{"compound": "zinc-blende beryllium selenide", "space_group": "F-43m", "system": "+2.4% biaxial (111) strain at constant perpendicular cell length", "experimental value": "BeSe (F-43m): highest zone-centre phonon = 501 cm⁻¹ (film, Raman scattering)", "method": "CAM-B3LYP", "remark": "without LO-TO splitting", "maximum zone-center phonon frequency (no LO-TO splitting) [cm-1]": 492}
{"compound": "HfZrZnGa", "space_group": "F222", "method": "SOGGA", "atomic volume [Å³/atom]": 18}
{"compound": "W2Ru3Ir3", "space_group": "P-6m2", "method": "SOGGA", "atomic volume [Å³/atom]": 14}
{"compound": "HfZrBi", "space_group": "I4/mmm", "method": "DFT (r2SCAN)", "mean density of states in a window of roughly ±0.2 eV centred on E_F [states/eV per atom]": 0.709}
{"compound": "Al4PAs2Sb", "space_group": "R3m", "method": "DFT (r2SCAN)", "heat of formation [eV per atom]": -0.5}
{"compound": "ScGe2SbSeS4", "space_group": "Cm", "method": "DFT (PBEsol)", "heat of formation [eV per atom]": -0.7}
{"compound": "BaLaPd2P2", "space_group": "P-3m1", "system": "under an applied pressure of 6 GPa", "method": "r²SCAN+SOC", "mean density of states in a window of roughly ±0.2 eV centred on E_F [states/eV per atom]": 0.245}
{"compound": "Au2In3Ag", "space_group": "R3m", "method": "DFT (PBEsol)", "heat of formation [eV per atom]": -0.2}